First-principles data

uranous oxide (Fm-3m) | rev-vdW-DF2 | G_iso 93.5 GPa | effective isotropic Young modulus Y 244 GPa | isotropic Poisson's ratio 0.307 | elastic stiffness c11 384 GPa | elastic stiffness c12 124 GPa | elastic stiffness c13 124 GPa [observed: shear modulus = 83 GPa (uraninite, 298 K), Young's modulus = 183 GPa (ceramic, 297 K, sintered), Poisson's ratio = 0.302 (fluorite, 298 K, sample density 10.37 g/cm3), C11 = 396 GPa (cubic, single crystal, 298 K), C12 = 116 GPa (fluorite, single crystal, 298 K)]
scheelite-type PbWO4 (I41/a) | r2SCAN+rVV10 | G_iso 27.7 GPa | effective isotropic Young modulus Y 74.6 GPa | isotropic Poisson's ratio 0.346 | elastic stiffness c11 122 GPa | elastic stiffness c12 78.3 GPa | elastic stiffness c13 57.4 GPa
cubic thorium(IV) oxide | HSE06+D3 | G_iso 103 GPa | effective isotropic Young modulus Y 266 GPa | isotropic Poisson's ratio 0.292 | elastic stiffness c11 395 GPa | elastic stiffness c12 123 GPa | elastic stiffness c13 123 GPa [observed: shear modulus = 98.7 GPa (ceramic, extrapolated to zero porosity), Young's modulus = 240 GPa (cubic), Poisson's ratio = 0.28 (fluorite, 298 K), C11 = 367 GPa (fluorite, single crystal, 300 K, ultrasonic pulse-echo), C12 = 106 GPa (fluorite, single crystal, 300 K, ultrasonic pulse-echo)]
burnt lime | B3LYP | G_iso 78.2 GPa | effective isotropic Young modulus Y 190 GPa | isotropic Poisson's ratio 0.215 | elastic stiffness c11 210 GPa | elastic stiffness c12 61.4 GPa | elastic stiffness c13 61.4 GPa [observed: shear modulus = 80.59 GPa (300 K), Young's modulus = 200 GPa (ceramic), Poisson's ratio = 0.218 (rock salt, 298 K, Hill average of single-crystal constants, pulse ultrasonics), C11 = 224 GPa (lime, single crystal, 298 K), C12 = 60 GPa]